With r²SCAN, we obtain for L10 VRh a mean atomic volume of 13.4 Å^3/atom. In experiments on VRh (P4/mmm), the volume is 13.58 Å³/atom (diffraction). Calculations on Hg1 In4 S2 Se1 [P2/m, #10] with r²SCAN yield a mean atomic volume of 24.4 Å^3/atom. Calculations on Cu1 V5 [P4/mmm, #123] with PET-OMAD-S (machine-learned potential) yield a mean atomic volume of 12.8 Å^3/atom. Calculations on HoCsS2 [R-3m] with r²SCAN (remark: not the ground state; doubtful: the cell isn't fully relaxed) yield a mean atomic volume of 28.9 Å^3/atom. With GGA-PBEsol, we obtain for Al3 Co2 Pt3 Rh4 [Cmmm, #65] ((1+1) SL) a mean atomic volume of 13.4 Å^3/atom. With r²SCAN, we obtain for Au5 Cr1 [Cmmm, #65] a mean atomic volume of 17.3 Å^3/atom. With SevenNet-0 (machine-learned potential), we obtain for Ag1 Co4 Cu1 [P4/mmm, #123] ((1+1) SL) (remark: doubtful: it relaxed to a cell whose proportions differ from the given one's by over 8%) a mean atomic volume of 12.2 Å^3/atom. With GGA-PBEsol, we obtain for La1 N2 W1 [P4/mmm, #123] a mean atomic volume of 14.0 Å^3/atom. Calculations on D022 VNi3 [I4/mmm] with r²SCAN yield a mean atomic volume of 10.9 Å^3/atom. When VNi3 (I4/mmm) is measured, the volume is 11.14 Å³/atom (diffraction). Calculations on Ag6 Hg1 In1 Mg4 [P2/m, #10] ((1+1) SL) with MACE-MPA-0 (machine-learned potential) yield a mean atomic volume of 18.9 Å^3/atom. With r²SCAN, we obtain for VSb [P6/mmm] a mean atomic volume of 19.4 Å^3/atom. With GGA-PBEsol, we obtain for Al2 Ni2 Ti1 [R3m, #160] a mean atomic volume of 13.1 Å^3/atom. Calculations on Ga [Cmcm, #63] with GGA-PBEsol yield a mean atomic volume of 17.9 Å^3/atom. In the lab, Ga (Cmcm) shows a volume of 18.68 Å³/atom (257 K, diffraction). With GGA-PBEsol, we obtain for Cu1 Rh1 Zr2 [Cmmm, #65] ((1+1) SL) a mean atomic volume of 17.0 Å^3/atom. Calculations on Y2Ag2SiGe [P-6m2] (1 + 1 superlattice) with r²SCAN yield a mean atomic volume of 21.0 Å^3/atom. Calculations on CaCe3Se4 [Cmmm] with PET-OMat-S (machine-learned potential) yield a mean atomic volume of 26.5 Å^3/atom. With HSE06, we obtain for Ag1 Ga1 S1 Se1 [Pmm2, #25] ((1+1) SL) a mean atomic volume of 23.3 Å^3/atom. With r²SCAN, we obtain for K1 O2 Rb1 [C2/m, #12] ((2+2) SL) a mean atomic volume of 20.5 Å^3/atom. Calculations on Ge1 O4 Si1 [I-4, #82] ((1+1) SL) with GGA-PBEsol yield a mean atomic volume of 15.5 Å^3/atom. Calculations on Cu3 Fe1 S4 [P-43m, #215] with GGA-PBEsol yield a mean atomic volume of 18.2 Å^3/atom. Calculations on Na1 O3 Ta1 [R3c, #161] with GGA-PBEsol yield a mean atomic volume of 11.9 Å^3/atom. Measurements on Na1 O3 Ta1 (Pnma) find a volume of 11.74 Å³/atom (diffraction). Calculations on Ag1 In2 Sn1 Sr1 [I4mm, #107] with PET-OMat-S (machine-learned potential) yield a mean atomic volume of 27.9 Å^3/atom. With PET-OMat-S (machine-learned potential), we obtain for LaYC4 [P4/mmm] (1 + 1 superlattice) a mean atomic volume of 15.6 Å^3/atom. With rVV10, we obtain for S1 Se1 Ta1 [Cm, #8] a mean atomic volume of 21.6 Å^3/atom.